First-principles data

With HSE06, we obtain for trititanium aluminide (#69) a computed VBM–CBM gap of 0.00 eV. In experiments on Ti3Al (P63/mmc), the band gap is 0 eV (metallic, no gap).
With HSE06, we obtain for Ca2SSe (#166) a computed VBM–CBM gap of 3.12 eV.
Calculations on In3Ga2P4Sb (#8) with PBEsol yield a lowest optical-branch frequency at the BZ center (negative for an imaginary mode) of 53.75 cm⁻¹.
Calculations on L12 TaRh3 with PET-OMAD-S (machine-learned potential) yield a mean atomic volume of 14.2 A^3/atom. In experiments on it, the volume is 14.38 Å³/atom (diffraction).
Calculations on Rh3Pd3Zn3In2Ga (#35) with HSEsol yield a mean atomic volume of 14.4 A^3/atom.
Calculations on KAgH2F4 (#97) with vdW-DF2 yield a me* of 0.56 m₀.
With AK13, we obtain for K2TlAsCl6 (R3) a me* of 0.88 m₀.
With optB88-vdW, we obtain for Na2CuAg3Cl6 (C2) (-1.2% biaxial strain in the (100) plane) a computed minimum direct band gap of 0.961 eV.
Calculations on intermetallic TaNiGa (#216) with TPSS (remark: doubtful: the gap is so narrow that the bands may be inverted) yield a me* of 0.18 m₀.
With PET-OMat-S (machine-learned potential), we obtain for intermetallic Mg4PdTl (#97) (remark: without LO-TO splitting) a highest Γ-point phonon frequency of 243 cm⁻¹.
Calculations on AgCuMgSnTe4 (#82) (uniaxial strain ∥ [001]: +2%) with evGW0@r²SCAN yield a computed VBM–CBM gap of 0.62 eV.
Calculations on HfV2PtS8 (hafnium vanadium platinum sulfide) (#12) (in the unit cell of HfSn2PtS8) with MVS yield a net spin moment of 0.17 μB per atom.
Calculations on TaCuGe2 (P4/nmm) with PBEsol yield a ΔEf of -0.23 eV/atom.
Calculations on intermetallic CoCuPd8 (#65) (at a pressure of 6 GPa) with HSE06 yield a mean atomic volume of 14.0 A^3/atom.
With r²SCAN+SOC, we obtain for AuLiCuPSe4 (I-4) (+0.5% uniaxial strain along [001]) a computed VBM–CBM gap of 0.68 eV.
Calculations on hafnium oxide (#137) (uniaxial strain ∥ [110]: +2%) with PET-OMat-S (machine-learned potential) yield a mean atomic volume of 11.4 A^3/atom. Experimentally, unstrained HfO2 (P21/c) has a volume of 11.53 Å³/atom (diffraction).
With GLLB-SC, we obtain for GaAl2N3 (gallium aluminum nitride) (#164) ([0001]–[1-100] shear strain: +2.4%) a computed VBM–CBM gap of 4.76 eV. Measurements on GaAl2N3 (alloy, P63mc) find a band gap of 4.87 eV (film, optical transmittance and reflectance).
Calculations on CsCuAlF6 (cesium copper aluminum fluoride) (#5) with r2SCAN yield a lowest optical-branch frequency at the BZ center (negative for an imaginary mode) of 57.42 cm⁻¹.
Calculations on GaAlN2 (gallium aluminum nitride) (#59) ([010]–[001] shear strain: +1.5%) with PET-OMAD-S (machine-learned potential) yield a κl,avg (300 K) of 14.65 W m-1 K-1 and a mean phonon thermal conductivity κph at room temperature, excluding phonon-isotope scattering of 14.71 W m-1 K-1.
With PET-OMat-S (machine-learned potential), we obtain for intermetallic Nb2MoZn (#123) (uniaxial strain ∥ [110]: -2.25%) a lowest optical-branch frequency at the BZ center (negative for an imaginary mode) of 118.0 cm⁻¹.
Calculations on TaMo5 (C2/m) with r2SCAN yield a room-temperature resistivity of 5.4 μΩ cm.
With r²SCAN+D3(BJ), we obtain for ScTiNO2 (#24) a lowest optical-branch frequency at the BZ center (negative for an imaginary mode) of -64.65 cm⁻¹, an ε∞ (isotropic average) of 7.443 and an orientationally averaged refractive index in the long-wavelength limit of 2.728.
Calculations on Ba5SeS3Te (#8) with rev-vdW-DF2 (remark: doubtful) yield an orientationally averaged effective hole mass (harmonic average) of 0.554 m₀.
Calculations on TaB2 (Pmmn) with HSE06 yield a lowest optical-branch frequency at the BZ center (negative for an imaginary mode) of 141.8 cm⁻¹.